First-principles data

rock-salt ZrC [Fm-3m] by PET-OMAD-S (machine-learned potential) => longitudinal speed of sound in a polycrystal 7.873 km/s, transverse speed of sound in a polycrystal 4.576 km/s, elastic Debye temperature 647.5 K [measured: longitudinal speed of sound 8.24 km/s (298 K), Debye temperature 690 K (NaCl type, from elastic constants)]
tetragonal BaTiO3 [P4mm], -0.5% uniaxial strain along [001] by PBE (remark: doubtful) => hole mass (harmonic mean over directions) 1.268 m_e
FeMoPBi [P3m1] by PBEsol => magnetic moment 0.3 μB/atom
CaAuNiP2 [I-4m2] by PBEsol => volume 16 Å³/atom
Ru2CeSi2 [I4/mmm], uniaxial strain ε = -3% along [100] by PET-OMat-S (machine-learned potential) => volume 17 Å³/atom [measured: unstrained Ru2CeSi2 (I4/mmm): volume 17.15 Å³/atom (diffraction)]
CdSc2SnO6 [P-3m1] by rev-vdW-DF2 => formation energy -2.5 eV/atom
BiInTe3, sheet by LDA (remark: without LO-TO splitting) => highest zone-center phonon 167 cm-1
Y2ScAlN4 [R-3m], +1% biaxial strain in the (10-10) plane by r2SCAN => volume 12 Å³/atom
wurtzite boron nitride by PET-OMAD-S+D3(BJ) (machine-learned potential) => formation energy -1.4 eV/atom [measured: formation enthalpy -263.2 kJ/mol (powder, 298.15 K, fluorine bomb calorimetry)]
Ge2C3 [R3m], (0001)-plane biaxial strain: -1.5% by GFN1-xTB (tight binding) => density of states within about 0.2 eV of the Fermi level 0.133 states/eV per atom
Cu2InAlO4 [P-3m1] by PBEsol => elastic constant C33 451.1 GPa, elastic constant C44 24.46 GPa, Poisson's ratio (Hill average) 0.356, longitudinal speed of sound in a polycrystal 6.060 km/s, transverse speed of sound in a polycrystal 2.867 km/s, elastic Debye temperature 422.3 K
hexagonal dicobalt germanide, external pressure of 5 GPa by r2SCAN => lattice constant a 3.932 Å, lattice constant c 4.901 Å, density 9.641 g/cm³, mean distance to the nearest neighbour 2.330 Å, shortest distance from Ge to its first shell of neighbours 2.270 Å, longest distance from Ge to its first shell of neighbours 2.580 Å [measured: Co2Ge (P63/mmc) at ambient pressure: a = 3.914, c = 5.004 Å (X-ray diffraction); Co2Ge (hexagonal, P63/mmc) at ambient pressure: density 8.91 g/cm³ (theoretical)]
P4S5 [P21/m], +0.75% uniaxial strain along [001] by PBE0 => calculated smallest direct gap 4.098 eV
Sn2Cu3Co3 [R3m], lattice parameters set to Co3Au3Sn2 values by LDA => calculated band gap 0.0 eV
GaIn3Se4 [I-42m], (001)-plane biaxial strain: -0.5% by LDA => volume 24 Å³/atom
MnCrEu2Sb4 [Imm2] by PET-OMat-S (machine-learned potential) => shear modulus (Hill average) 28.05 GPa, Young's modulus (Hill average) 59.64 GPa, Poisson's ratio (Hill average) 0.063, longitudinal speed of sound in a polycrystal 2.914 km/s, transverse speed of sound in a polycrystal 1.990 km/s, elastic Debye temperature 217.1 K
AuKC2N2 [R-3] by LDA (remark: doubtful: it includes the strain energy of another functional's geometry) => formation energy 0.0 eV/atom
Ga2InAs3 [Imm2], +1% biaxial (010) strain at constant perpendicular cell length by PBEsol => energy relative to the unstrained cell 2.216 meV/atom, mean in-plane stress, positive in tension 1.420 GPa
TaVGe4 [Pmc21] by PBE => density of states within about 0.4 eV of the Fermi level 0.574 states/eV per atom
Zr2CaSrO6 [P4/mmm] by rigid-ion Morse (force field) => elastic constant C44 65.51 GPa, Poisson's ratio (Hill average) 0.272, longitudinal speed of sound in a polycrystal 8.148 km/s, transverse speed of sound in a polycrystal 4.559 km/s, elastic Debye temperature 623.8 K
Gd2SiMoO8 [I-4], (001)-plane biaxial strain: +0.75% by PBEsol => largest spin moment on one atom 6.787 μB, energy relative to the unstrained cell 1.086 meV/atom, mean in-plane stress, positive in tension 2.233 GPa
Ba3SnO4, sheet, +1% uniaxial strain along a shortest lattice vector by LAK => calculated smallest direct gap 0.797 eV
ZnCNi3 [Pm-3m], (001)-plane biaxial strain: +3% by PBEsol => density of states within about 0.2 eV of the Fermi level 0.813 states/eV per atom, energy relative to the unstrained cell 23.21 meV/atom, mean in-plane stress, positive in tension 11.31 GPa
SnSiO4 [Cmmm], uniaxial strain ε = -1.6% along [100] by PBE+D3 => volume 10 Å³/atom
Al7Cu3Co4 [P3m1], uniaxial strain ε = +1.6% along [11-20] by EAM (force field) (remark: doubtful: it relaxed to a cell whose proportions differ from the given one's by over 8%) => energy relative to the unstrained cell 0.911 meV/atom, uniaxial stress, positive in tension 1.289 GPa
W3Ge2Si4 [Cm] by r2SCAN => density of states within about 0.2 eV of the Fermi level 0.088 states/eV per atom
PbSnSi4Ge6 [Pm], -4.5% biaxial (010) strain at constant perpendicular cell length by r2SCAN => mean distance to the nearest neighbour 2.348 Å, shortest distance from Ge to its first shell of neighbours 2.318 Å, longest distance from Ge to its first shell of neighbours 2.617 Å
W4Se3Te5 [P3m1] by r2SCAN+rVV10 (remark: doubtful: it includes the strain energy of another functional's geometry) => formation energy -0.2 eV/atom
HfTiO4 (hafnium titanate) [Pnc2] by PBE => volume 12 Å³/atom
Al3Cu2Ni [P4/mmm] by PET-OMat-S (machine-learned potential) => formation energy -0.4 eV/atom
TiCo6SiGe5 [P6mm], uniaxial strain ε = +0.75% along [0001] by LDA => density of states within about 0.4 eV of the Fermi level 0.802 states/eV per atom, largest spin moment on one atom 0.000 μB
half-Heusler BiCuMg by PBE => elastic constant C44 35.54 GPa, Poisson's ratio (Hill average) 0.266, longitudinal speed of sound in a polycrystal 3.694 km/s, transverse speed of sound in a polycrystal 2.084 km/s, elastic Debye temperature 244.1 K